Simulation summary

rhombohedral In2ZrBr6 [R-3]; LAK (remark: doubtful); mh* (harmonic average over directions) 0.965 m0
monoclinic Tl2HgSnS4 [C2]; GGA-PBEsol; mh* (harmonic average over directions) 0.509 m0
monoclinic C10H6O6 [C2/c]; r²SCAN+rVV10 (remark: doubtful); mh* (harmonic average over directions) 3.415 m0
C5H16N2O10P2 [P-1]; HSE06+D3(BJ) (remark: doubtful); mh* (harmonic average over directions) 6.529 m0
rhombohedral MgSiCl6 [R-3]; r²SCAN (remark: doubtful); mh* (harmonic average over directions) 1.130 m0
monoclinic MgSnZn2O4 [P2/m]; r²SCAN (remark: doubtful); mh* (harmonic average over directions) 0.947 m0
Al5PAs2Sb2 [I-4m2], on the lattice of Ga5PAs2Sb2; WC; mh* (harmonic average over directions) 0.224 m0
Sr2AuAsO6 [C2/m], +0.75% biaxial strain in the (010) plane; LMBJ (remark: doubtful); mh* (harmonic average over directions) 3.405 m0
tetragonal BaPbMo2O8 [I-4]; r²SCAN; mh* (harmonic average over directions) 2.483 m0
monoclinic Ca3MgTe4O16 [C2]; mBJ (remark: doubtful); mh* (harmonic average over directions) 3.572 m0
tetragonal Li4TiS4 [I-42m]; WC; mh* (harmonic average over directions) 1.580 m0; arithmetic mean of the Voigt and Reuss shear moduli 12.14 GPa; polycrystalline Young's modulus (Hill) 31.42 GPa; second-order elastic constant C11 60.13 GPa; second-order elastic constant C12 14.61 GPa
Cd2HgSnTe4 [P1]; r²SCAN; mh* (harmonic average over directions) 0.388 m0
C10H6F6N2O2 [P-1]; TASK (remark: doubtful); mh* (harmonic average over directions) 7.998 m0
HgPtF6 [R-3]; r²SCAN-L (remark: doubtful); mh* (harmonic average over directions) 3.161 m0
PbI2, sheet, +0.5% biaxial strain in its plane; WC; mh* (harmonic average over directions) 1.171 m0; energy relative to the unstrained structure 0.165 meV/atom; average in-plane stress (tensile positive) 0.091 N/m
triclinic TiSnSe4O12 [P-1]; r²SCAN (remark: doubtful); mh* (harmonic average over directions) 2.427 m0
carbon dioxide phase III; GLLB-SC; mh* (harmonic average over directions) 4.642 m0
B-type scandium oxide; GGA-PBEsol; mh* (harmonic average over directions) 1.234 m0
trigonal CdZrF6 (cadmium hexafluorozirconate) [P-31c]; r²SCAN (remark: doubtful); mh* (harmonic average over directions) 2.988 m0
rhombohedral ordered Hg0.25Cd0.75Se0.5Te0.5 [R3m]; r²SCAN (remark: doubtful: the gap is so narrow that the bands may be inverted); mh* (harmonic average over directions) 0.091 m0
orthorhombic Ti3Ni3GeSi2 [Imm2]; GGA-PBEsol; mh* (harmonic average over directions) 1.067 m0; 50th-percentile optical transition energy 2.545 eV
tetragonal LaYLu2O6 [P4/mmm]; vdW-DF-cx; mh* (harmonic average over directions) 0.799 m0
rhombohedral CaPbF6 (calcium hexafluoroplumbate) [R-3]; HSE (remark: doubtful); mh* (harmonic average over directions) 2.413 m0
monoclinic Te2O2SeS [Pm]; r²SCAN; mh* (harmonic average over directions) 0.860 m0
trigonal HfO2 (hafnium oxide) [P3121]; GGA-PBEsol (remark: doubtful); mh* (harmonic average over directions) 1.980 m0
monoclinic C6H3Cl3 [C2/c], pressure: 1 GPa; r²SCAN+rVV10; mh* (harmonic average over directions) 1.610 m0
monoclinic ordered Mg0.5Zn0.5O [Cm]; PBEsol+D3 (remark: doubtful); mh* (harmonic average over directions) 0.887 m0
ZrS3 [P21/m]; rev-vdW-DF2; mh* (harmonic average over directions) 0.678 m0 [measured: hole mass = 0.87 m_e (along b, nano-ARPES)]
keatite (SiO2) [P43212], -0.75% uniaxial strain along [001]; r²SCAN (remark: doubtful); mh* (harmonic average over directions) 3.337 m0
tetragonal silver gallium sulfide; GLLB-SC; mh* (harmonic average over directions) 0.547 m0
triclinic C12H16NiO2S8 [P-1], pressure: 2 GPa; r²SCAN+D3(BJ) (remark: doubtful); mh* (harmonic average over directions) 1.409 m0
NaCaClBr2 [Cmcm]; GGA-PBEsol; mh* (harmonic average over directions) 1.287 m0; arithmetic mean of the Voigt and Reuss shear moduli 8.25 GPa; polycrystalline Young's modulus (Hill) 22.12 GPa; νH 0.341; longitudinal wave speed cL in a polycrystal 3.282 km s⁻¹